We ran r2SCAN meta-GGA on Nb6NiCu (100) (#139) (11.6 Å thick) and found that its computed energy band gap is 0.0 eV.
We ran rVV10 on a two-dimensional crystal of Al2Se5 (#12) (2-layer slab) and found that its computed energy band gap is 1.3 eV.
When the (100) surface of Bi2Se2Te (Immm) (10.6 Å film) is calculated with HSE06 hybrid DFT, the computed energy band gap is 0.8 eV. Experimentally, bulk Bi2Se2Te (alloy, R-3m) has a band gap of 0.25 eV (ARPES at 10-80 K).
When La3ScAl4O12 (Im-3m) is calculated with HSE06 hybrid DFT, the computed energy band gap is 3.9 eV.
When HfMo2O8 (Pmn21) is calculated with r2SCAN meta-GGA, the computed energy band gap is 3.7 eV.
When HfNiGe (Pnma) is calculated with vdW-DF3-opt2, the computed energy band gap is 0.0 eV.
When CoNiCuAl (110) (#216) (7.9 Å thick) is calculated with SCAN+rVV10, the computed energy band gap is 0.0 eV.
We ran r2SCAN meta-GGA on Pt2Ni5 (100) (#12) (4.0 Å thick) and found that its computed energy band gap is 0.0 eV.
When the (100) surface of CaBiS2Br (C2/m) (13.2 Å film) is calculated with rSCAN, the computed energy band gap is 1.6 eV.
When GaO (Immm) is calculated with HSE06 hybrid DFT, the computed energy band gap is 3.0 eV.
We ran HSE12s+SOC on Hf2Zr2N3 (001) (#12) (10.8 Å thick) and found that its computed energy band gap is 0.0 eV.
We ran DFT-LDA on Hf2Zr4AgAu (#123) and found that its computed energy band gap is 0.0 eV.
When Al2AsSb (010) (#166) (3.8 Å thick) is calculated with r2SCAN meta-GGA (remark: doubtful: so small a gap may close between the k-points), the computed energy band gap is 0.1 eV.
We ran HSE06 hybrid DFT on Ga2PBi (110) (#122) (6.2 Å thick) and found that its computed energy band gap is 0.4 eV.
When L12 CrPt3 (#221) is calculated with HSE06 hybrid DFT, the computed energy band gap is 0.0 eV.
We ran DFT (PBEsol) on FeN4 (P-1) and found that its computed energy band gap is 0.0 eV.